DFT results

Compound	Symmetry	Case	Method	Atomic volume [Å³ per atom]	experiment
ScInAlN3	P3m1	-0.5% biaxial strain in the (0001) plane	PET-OMAD-S (machine-learned potential)	10.6	-
monoclinic FeCu2AgF7	C2/c	-	PBE+U	13.4	-
anatase hafnia	I4_1/amd	-	SCAN	13.7	HfO2 (P21/c): volume = 11.53 Å³/atom (diffraction)
LiBe2SiGe	P4/nmm	-1% biaxial strain in the (001) plane	MACE-MPA-0 (machine-learned potential)	14.1	-
trigonal Zn3SnO4	P3m1	at 4 GPa	PET-OMat-S (machine-learned potential)	13.4	-
rhombohedral NiCoW2Si2	R-3m	-	PBEsol	14.6	-
monoclinic Cu4HgCdSi2Se8	Pm	-	PBEsol	22.1	-
NiO2	P63/mmc	-	PBE+D3(BJ)	10.9	-
rhombohedral GaSbSe3	R3m	at 8 GPa	PET-MAD-S 1.6 (machine-learned potential)	20.8	-
tetragonal Ru2Si5	P4/mmm	-	MACE-MPA-0 (machine-learned potential)	14.9	-
magnesia	-	-	SCAN	9.3	volume = 9.34 Å³/atom (296 K, diffraction)
tetragonal bismuth antimonide	P4/mmm	started as Pm	PBEsol	31.3	-
rhombohedral SrCaF4	R-3m	-	optB88-vdW	14.9	-
B2 ruthenium aluminide	Pm-3m	-	r2SCAN+rVV10	13.2	volume = 13.39 Å³/atom (diffraction)
L12 Co3Nb	-	-3% biaxial strain in the (001) plane	PBE	11.6	-
tetragonal NiW	P4/mmm	+0.8% biaxial strain in the (001) plane	r2SCAN	13.2	-
rock-salt lead(II) selenide	Fm-3m	at 1 GPa	PET-OMAD-S (machine-learned potential)	27.9	PbSe (Fm-3m) at ambient pressure: volume = 28.67 Å³/atom (298 K, diffraction)
BaPbO3	Imma	started as C2/m	PBEsol	15.7	volume = 15.44 Å³/atom (diffraction)
CsRbF2	P4/mmm	-	r2SCAN+D3(BJ)	24.7	-
hexagonal Ti5Zr	P-6m2	+1% uniaxial strain along [11-20]	PET-MAD-S 1.6 (machine-learned potential)	18.5	-
NiSi	Pmmn	+1.2% biaxial strain in the (001) plane	PET-OMAD-S (machine-learned potential)	11.5	unstrained NiSi (Pnma): volume = 12.15 Å³/atom (diffraction)
monoclinic In3Sc4YN8	Pm	-2% biaxial strain in the (001) plane	PBEsol	11.8	-
triclinic Cu4Co	P-1	-	PBEsol	11.1	-
tetragonal ZnMgO2	P4/mmm	-	PET-OMat-S (machine-learned potential)	9.9	-